1. La3PtSi3 (Imm2, No. 44): r2SCAN+rVV10 ρ 6.90 g/cm3, energy relative to competing phases 77 meV/atom, cohesive energy 5.68 eV per atom, density of states at the Fermi level 0.55 per eV per atom
2. CuBe35Se36 (Cm): r²SCAN ΔEf -0.83 eV per atom
3. TiGeO3 (R-3, No. 148): r2SCAN+U+rVV10 exfoliation energy per unit area without the van der Waals term 2.9 meV/Å^2
4. monoclinic FePO4: HSE06 (on a learned potential's structures, which DFT didn't relax again where its forces were small, with any size correction from that potential's own relaxations, and in HSE06's lattice) HSE06 migration barrier of interstitial Cu along the lowest-energy path 0.366 eV
5. MoCo (R-3m), (0001) surface: r²SCAN (remark: on the Mo side of (0001), with the saddle 0.47 eV below the gas) dissociative adsorption barrier of gas-phase H2O (r2SCAN) 0.00 eV
6. Zn3Ta2O8 (C2/c, No. 15), (111) facet: r²SCAN surface formation energy 0.89 J m-2
7. Sb2O2Se (Pnnm, No. 58): HSE mean atomic volume 17.9 A^3/atom
8. ScAl3N4 (Cm, No. 8), Al self-interstitial (Al(i)): the study of a defect (r2SCAN, against HSE06's band edges) defect formation energy at mid-gap under the most favorable growth conditions 2.00 eV, interstitial formation energy at mid-gap (elemental reference) 1.79 eV
9. Ti3Cu4 (I4/mmm, No. 139), (110) facet: r²SCAN work function Φ 4.43 eV
10. chalcopyrite CuBS2: HSE calculated smallest direct gap 2.77 eV; vs experiment: band gap 3.61 eV (powder, UV-Vis diffuse reflectance)
11. Y8Al7VO24 (P-1, No. 2): r²SCAN ρ 5.37 g/cm3, energy relative to competing phases 6 meV/atom, cohesive energy 6.86 eV per atom
12. AuScO2 (P63/mmc, No. 194): the study of doping limits (r2SCAN, against HSE06's band edges) E_CBM − E_pin for n-type doping 1.93 eV, p-type doping limit above the VBM -1.39 eV, doping limit (lesser of n-type and p-type) -1.39 eV
13. Ca7CdNb16O32 (Cm, No. 8): DD-r2SCANH with spin-orbit coupling calculated electronic band gap 1.76 eV
14. TiWSi (Pnma, No. 62), (210) facet: r²SCAN work function Φ 4.64 eV
15. MnSnTeO6 (P321, No. 150): HSE (remark: the magnetic order is undecided) maximum local magnetic moment 4.24 Bohr magnetons, saturation magnetization 0.00 T, magnetic energy difference ΔE = E_other − EFM (lowest-energy other order) -4 meV per magnetic atom; vs experiment: ordered moment 5.1 μB (chiral trigonal, MnSb2O6 type, for Mn, 3 K, neutron powder diffraction), saturation moment per atom 0.5444 μB (chiral trigonal, MnSb2O6 type, powder, 2.5 K, pulsed-field magnetisation)
16. CuHgInTe3 (Cm, No. 8), (201) facet: r2SCAN+rVV10 surface formation energy 0.46 J m-2
17. AgGe2Te3 (P-3m1): r2SCAN+rVV10 ΔEf -0.04 eV per atom
18. Na3BiNi2O6 (C2/m, No. 12), (10-1) facet: r2SCAN+U surface formation energy 0.87 J m-2
19. CaCrO4·H2O (Pbca, No. 61): r²SCAN bulk modulus 55 GPa
20. Hf2Ge (I4/mcm, No. 140), (211) facet: r2SCAN+rVV10 work function Φ 4.27 eV
21. Mg3Rh4As (I4/mmm, No. 139), (116) facet: r²SCAN work function Φ 3.97 eV
22. SrLa8Ir5 (C2/m, No. 12): r²SCAN mean atomic volume 33.8 A^3/atom
23. calcite CaCO3 (R-3c), ion: H, by: interstitial, directions: 1: a learned potential (on structures that it relaxed and DFT didn't) ML-potential diffusion barrier for interstitial hydrogen along the most favourable path 0.588 eV
24. Mn2Ga2Si (P-3m1): r²SCAN ΔEf -0.14 eV per atom
25. GaSbSe3 (Cmc21, No. 36): G₀W₀@r2SCAN (with r2SCAN's spin-orbit coupling added) minimum vertical band gap from one-shot GW with spin-orbit coupling 2.04 eV, calculated energy of the minimum direct gap above Eg in G₀W₀ with SO coupling 0.11 eV
26. DyNiSi (Pnma, No. 62): r²SCAN ρ 8.22 g/cm3, energy relative to competing phases -21 meV/atom, density of states at the Fermi level 0.58 per eV per atom
27. Ba2Ti6O13 (C2/m, No. 12), (201) facet: r²SCAN surface formation energy 1.00 J m-2
28. SrCaLaBiO6 (Pc, No. 7): DD-RSH-CAM with spin-orbit coupling offset of the lowest direct gap above the band gap calculated with DD-RSH-CAM 0.24 eV
29. Ce2Pt3ZnSi4 (P-4m2): r²SCAN ρ 9.70 g/cm3, energy relative to competing phases -28 meV/atom, cohesive energy 5.56 eV per atom, density of states at the Fermi level 0.56 per eV per atom
30. zeta-Cu10Sn3 (P63/m, No. 176): GGA-PBEsol G 49 GPa, Young's modulus 131 GPa
31. CaYCuAs2 (P63mc, No. 186), (11-28) facet: r²SCAN surface formation energy 1.09 J m-2
32. HfNb2Re (Fm-3m, No. 225): r²SCAN ρ 13.04 g/cm3, energy relative to competing phases 149 meV/atom, cohesive energy 6.79 eV per atom, density of states at the Fermi level 1.00 per eV per atom